{"compound": "Zr3Hf2N5", "space_group": "R-3m", "method": "DFT (PBE)", "lattice constant a [Å]": 3.233, "lattice constant c [Å]": 39.60, "density [g/cm³]": 9.737, "mean distance to the nearest neighbour [Å]": 2.272, "shortest distance from Zr to its first shell of neighbours [Å]": 2.289, "longest distance from Zr to its first shell of neighbours [Å]": 2.320}
{"compound": "gallium(III) arsenide", "space_group": "P4/mmm", "method": "SCAN", "volume [Å³/atom]": 19.4, "measured": "GaAs (F-43m): volume 22.59 Å³/atom (diffraction)"}
{"compound": "Cd3S2Se", "space_group": "I-4m2", "method": "Stillinger-Weber (force field)", "volume [Å³/atom]": 25.8}
{"compound": "TaLuLa2O7", "space_group": "Cmmm", "method": "DFT (r2SCAN)", "remark": "doubtful: it includes the strain energy of another functional's geometry", "energy of formation [eV/atom]": -3.61}
{"compound": "NbTiO4", "space_group": "Cmmm", "method": "DFT (r2SCAN)", "density of states within about 0.2 eV of the Fermi level [states/eV per atom]": 0.583}
{"compound": "InSc2Y3N6", "space_group": "P2/m", "system": "-0.75% [100] uniaxial strain", "method": "DFT (PBE)", "volume [Å³/atom]": 13.4}
{"compound": "SnPb", "space_group": "R-3m", "system": "optimized from the CuPt prototype", "method": "PW91", "remark": "doubtful", "mean Fermi velocity [10⁵ m/s]": 12.82}
{"compound": "Gd2SiMoO8", "space_group": "I-4", "system": "-1.5% biaxial strain in the (001) plane", "method": "CHGNet 0.3.0 (machine-learned potential)", "energy relative to the unstrained cell [meV/atom]": 4.100, "mean in-plane stress, positive in tension [GPa]": -3.566}
{"compound": "3R-MoS2", "space_group": "R3m", "system": "at 1.5 GPa", "method": "GW (G₀W₀@PBE)", "calculated band gap [eV]": 1.01}
{"compound": "InSbTeSe", "space_group": "Ima2", "method": "DFT (PBEsol)", "volume [Å³/atom]": 28.2}
{"compound": "GaInSc2O6", "space_group": "R3", "system": "biaxial ε∥ = -2.25%, (10-10) plane", "method": "MACE-MPA-0 (machine-learned potential)", "energy relative to the unstrained cell [meV/atom]": 9.929, "mean in-plane stress, positive in tension [GPa]": -6.015}
{"compound": "ZnHg6SeTe6", "space_group": "R3m", "system": "biaxial ε∥ = +2%, (0001) plane", "method": "DFT (PBE)", "volume [Å³/atom]": 35.9}